First-principles data

mariinskite (beryllium chromite) / r²SCAN / cell volume per atom 9.0 Å^3/atom
triclinic K$_{24}$Ag$_7$SbF$_{48}$ (P$\bar{1}$, no. 2) / r²SCAN / cell volume per atom 17.0 Å^3/atom
tetragonal CaPt$_2$Zn$_2$ (I4/mmm, no. 139) / r2SCAN+rVV10 / cell volume per atom 18.1 Å^3/atom
tetragonal Y$_4$TiN$_5$ (I4/mmm, no. 139) / r²SCAN / cell volume per atom 13.7 Å^3/atom
orthorhombic Co$_{12}$Si$_{18}$H (Amm2, no. 38), no spin / r²SCAN / cell volume per atom 12.2 Å^3/atom
triclinic CuTi$_{16}$Sn$_3$O$_{40}$ (P1, no. 1) / HSEsol / cell volume per atom 10.4 Å^3/atom
CaIn2O4 (Fd-3m) / r2SCANh / cell volume per atom 14.2 Å^3/atom
orthorhombic Y$_2$Ti$_3$O$_9$ (Pnma, no. 62) / HSE / cell volume per atom 11.6 Å^3/atom
rhombohedral Sr$_7$Al$_{12}$ReO$_{24}$Se$_2$ (R3m, no. 160) / r²SCAN / cell volume per atom 17.2 Å^3/atom
tetragonal Zr$_2$Au$_3$ (P4/nmm, no. 129) / GGA-PBEsol / cell volume per atom 18.7 Å^3/atom
Y6Cu2Ag (P-62m) / r2SCAN+rVV10 / cell volume per atom 25.5 Å^3/atom
tetragonal Zr$_2$Co (I4/mcm, no. 140) / GGA-PBEsol / cell volume per atom 17.6 Å^3/atom; vs observed: volume 18.62 Å³/atom (diffraction)
SmPdSn (Pnma) / r²SCAN / cell volume per atom 22.9 Å^3/atom; vs observed: volume 22.48 Å³/atom (diffraction)
trigonal SrZn$_2$As$_2$ (P$\bar{3}$m1, no. 164) / HSE / cell volume per atom 22.6 Å^3/atom
CaAl2Si2-type BaMg$_2$As$_2$ / r2SCAN+rVV10 / cell volume per atom 26.7 Å^3/atom
VMo2C2 (R-3m) / r²SCAN / cell volume per atom 11.0 Å^3/atom
tetragonal InGaN$_2$ (I$\bar{4}$2d, no. 122) / HSE / cell volume per atom 13.3 Å^3/atom
NdSmTe3 (Pnma) / r2SCAN+rVV10 / cell volume per atom 31.9 Å^3/atom
monoclinic Sb(BF$_4$)F$_4$ (P2$_1$/c, no. 14) / r2SCAN+rVV10 / cell volume per atom 12.5 Å^3/atom
orthorhombic Sc$_7$Co$_2$Te$_2$ (Imm2, no. 44) / r²SCAN / cell volume per atom 21.3 Å^3/atom
orthorhombic Na$_4$SiSe$_4$ (Pnma, no. 62) / r2SCAN+rVV10 / cell volume per atom 25.4 Å^3/atom; vs observed: volume 25.83 Å³/atom (294 K, diffraction)
monoclinic Sc$_2$OSe$_2$ (C2/m, no. 12) / HSE / cell volume per atom 20.3 Å^3/atom
orthorhombic Ba$_2$Pd$_3$ (Cmcm, no. 63) / r²SCAN / cell volume per atom 27.8 Å^3/atom
rhombohedral Hf$_3$MnFe$_8$ (R3m, no. 160) / r²SCAN / cell volume per atom 14.0 Å^3/atom
monoclinic Sr$_3$SnV$_{12}$O$_{32}$ (Cm, no. 8) / r2SCAN+U / cell volume per atom 14.2 Å^3/atom
hexagonal K$_2$Se$_2$ (potassium diselenide) (P$\bar{6}$2m, no. 189) / r2SCAN+rVV10 / cell volume per atom 33.8 Å^3/atom
orthorhombic Cu$_2$SnSe$_2$S (Cmc2$_1$, no. 36) / GGA-PBEsol / cell volume per atom 21.7 Å^3/atom
orthorhombic TiTa$_3$Nb$_2$ (Cmmm, no. 65) / GGA-PBEsol / cell volume per atom 17.4 Å^3/atom
orthorhombic Ca$_2$InN (Cmcm, no. 63) / LDA / cell volume per atom 20.4 Å^3/atom; vs observed: volume 22.16 Å³/atom (diffraction)
orthorhombic Pr$_2$GaAl$_2$Ge (Pmm2, no. 25) / r2SCAN+rVV10 / cell volume per atom 23.1 Å^3/atom
orthorhombic CoIr (Pmma, no. 51) / r²SCAN / cell volume per atom 12.6 Å^3/atom
cubic Bi$_3$Pt$_3$O$_{11}$ (Pn$\bar{3}$, no. 201) / r²SCAN / cell volume per atom 12.2 Å^3/atom